Computed values

Hf4AuCu [C2/m], -1% biaxial strain in the (001) plane
functional: PBEsol
D(E) averaged from about 0.2 eV below to about 0.2 eV above EF: 0.495 states/eV per atom
strain energy: 2.663 meV atom⁻¹
avg. in-plane stress (+ = tension): -2.207 GPa

Ta3CN2 [No. 38], biaxially strained by -1.2% in the (001) plane
functional: PBEsol
unit-cell edge length a: 2.877 Å
b: 9.043 Å
c-axis lattice parameter: 5.218 Å
calculated density: 14.26 g/cm^3
average nearest-neighbour interatomic distance: 2.080 Å
minimum distance from C to its nearest neighbors: 2.077 Å

Pt4GeSi3 [No. 6], -1.6% uniaxial deformation along [010]
functional: PBE
volume per atom: 15.7 A^3/atom

CdZnO2 [No. 160]
functional: HSE06
calculated minimum direct band gap: 1.416 eV

perovskite LuCrO3, at 3 GPa
functional: r2SCAN
remark: not the ground state
magnetic moment: 0.60 μ_B/atom

4H-Si [P63/mmc]
functional: PET-OMAD-S (machine-learned potential)
modulus of rigidity (Hill average): 49.64 GPa
Young's modulus E in the Hill approximation: 125.2 GPa
c11: 157.2 GPa
c12: 58.28 GPa
c13: 43.82 GPa
c33: 179.3 GPa
observed: Si (Fd-3m): shear modulus = 64.1 GPa, Young's modulus = 160 GPa (300 K, nominal value)

W2TiRuO8 [Pm], +1.5% biaxial strain in the (001) plane, other dimensions held
functional: PBE
average nearest-neighbour interatomic distance: 1.945 Å
minimum distance from W to its nearest neighbors: 1.851 Å
longest W–neighbour distance in the first coordination sphere: 2.092 Å

HfMo2N3 [No. 8]
functional: PBE
D(E) averaged from about 0.4 eV below to about 0.4 eV above EF: 0.303 states/eV per atom
energy relative to the C2/m ordering with 33% unlike pairs: -31.67 meV atom⁻¹

HgZnSSe [P3m1], -1% biaxial strain in the (11-20) plane
functional: PET-MAD-S 1.6 (machine-learned potential)
volume per atom: 24.1 A^3/atom

ZrHfSiO6 [No. 3], under uniaxial strain of +4.5% in the [010] direction, other dimensions fixed
functional: PBEsol
calculated electronic band gap: 4.57 eV

rock-salt GeC [No. 225], biaxially strained by +1.5% in the (001) plane
functional: r2SCAN
calculated electronic band gap: 0.00 eV

low-temperature phase MnBi [P63/mmc]
functional: r2SCAN
magnetic moment: 1.98 μ_B/atom
observed: saturation moment per atom = 1.98 μB (low-temperature phase)

Ba3VO5 [No. 140]
functional: LDA
remark: without LO-TO splitting
highest Γ-point phonon frequency: 728 cm^-1

ZnSn3O4 [No. 99]
functional: r²SCAN+D3(BJ)
calculated minimum direct band gap: 1.908 eV

LiBaAs [No. 187], +2.4% (0001) biaxial strain, out-of-plane dimension fixed
functional: PBE
lowest zone-center optical phonon frequency (negative if imaginary): 67.10 cm^-1

KYS2 [No. 166]
functional: PBEsol
calculated minimum direct band gap: 2.878 eV

WTe2 [No. 62]
functional: PET-MAD-S 1.6 (machine-learned potential)
remark: doubtful: it includes the strain energy of another functional's geometry
total energy per atom referenced to the 2H (trigonal prismatic) polymorph: -39.38 meV atom⁻¹

RhCo [No. 166]
functional: PBEsol
(ρλ)_avg over directions: 4.103 10⁻¹⁶ Ω m²
bulk resistivity × MFP, basal plane: 3.956 10⁻¹⁶ Ω m²
bulk resistivity × MFP, c direction: 4.434 10⁻¹⁶ Ω m²

Ni2PAsS2 [No. 4]
functional: PET-OMat-S (machine-learned potential)
lowest zone-center optical phonon frequency (negative if imaginary): 120.9 cm^-1

In2AlBi3 [No. 156]
functional: LDA
remark: without LO-TO splitting
highest Γ-point phonon frequency: 281 cm^-1

Cl [No. 69], at 2 GPa
functional: r²SCAN+rVV10
D(E) averaged from about 0.4 eV below to about 0.4 eV above EF: 0.417 states/eV per atom

PtSi [No. 129]
functional: PBE
remark: doubtful
average nearest-neighbour interatomic distance: 2.434 Å
unit-cell edge length a: 3.449 Å

HfTiO4 [No. 119], at 20 GPa
functional: SevenNet-0 (machine-learned potential)
volume per atom: 11.8 A^3/atom

GeSi2 [No. 8]
functional: GLLB-SC
calculated electronic band gap: 0.73 eV

Al [Fm-3m]
functional: r2SCAN
D(E) averaged from about 0.2 eV below to about 0.2 eV above EF: 0.348 states/eV per atom
mean Fermi speed: 15.40 10⁵ m/s
modulus of rigidity (Hill average): 45.91 GPa
Young's modulus E in the Hill approximation: 118.3 GPa
structural energy difference ΔE relative to the hcp phase: -42.08 meV atom⁻¹
isotropic Poisson ratio (VRH): 0.289
observed: shear modulus = 26.1 GPa (293 K), Young's modulus = 70 GPa (bulk), Poisson's ratio = 0.34

La16Mn2Al11 [No. 189]
functional: PBE
unit-cell edge length a: 9.123 Å
c-axis lattice parameter: 11.22 Å

Hf2SSe3 [P-3m1]
functional: HSE06@PBE
calculated minimum direct band gap: 2.133 eV
observed: Hf2SSe3 (alloy, P-3m1): band gap = 1.35 eV (300 K, optical absorption edge)

NbVC [P4/nmm]
functional: MACE-MPA-0 (machine-learned potential)
c44: 122.7 GPa
isotropic Poisson ratio (VRH): 0.275
polycrystalline P-wave velocity: 8.200 km s⁻¹
isotropic aggregate VS: 4.570 km s⁻¹
θD from the mean sound velocity: 656.1 K

Ca3NSb [No. 221]
functional: LDA
remark: without LO-TO splitting
highest Γ-point phonon frequency: 342 cm^-1

zircon-type ScPO4
functional: SevenNet-l3i5 (machine-learned potential)
volume per atom: 10.8 A^3/atom
observed: volume = 10.43 Å³/atom (diffraction)

Fe6Co [No. 12]
functional: MEAM (force field)
remark: without LO-TO splitting
highest Γ-point phonon frequency: 297 cm^-1

rock-salt SrS [No. 225]
functional: PBE
volume per atom: 27.8 A^3/atom
observed: volume = 27.26 Å³/atom (diffraction)